Simulation summary

Crystal, Symmetry, observed, Theory, Calculated band gap [eV]
lacroixite (NaAlPO₄F), -, -, r2SCAN, 6.60
Na(NH3)BH4, Cc, -, r2SCAN, 5.79
lithium barium magnesium telluride (Li₂BaMg₂Te₄), #12, -, HSEsol, 2.71
V2SiO4, Fd-3m, -, r2SCAN+U, 2.41
hafnium oxide (HfO₂), #137, HfO2 (phase not stated): band gap 5.6 eV, HSE06, 6.37
AcAu2, P6/mmm, -, r2SCAN, 0.00
LiScBr2, P63/mmc, -, HSE06, 0.60
CuScP2Se6, P-31c, -, HSE06, 1.69
cesium molybdenum arsenide (Cs₂Mo₃As₃), #187, -, HSE06, 0.00
nickel zinc gallium germanide (Ni₂ZnGaGe), #156, -, r2SCAN, 0.00
lutetium cobalt boride (LuCo₄B), #191, -, r2SCAN, 0.00
K2NiF4-type PbBa₂O₄, -, "optical gap 1.45 eV (from a Tauc plot, at an unstated temperature, by diffuse reflectance, on a powder)", DD-r2SCANH with spin-orbit coupling, 3.12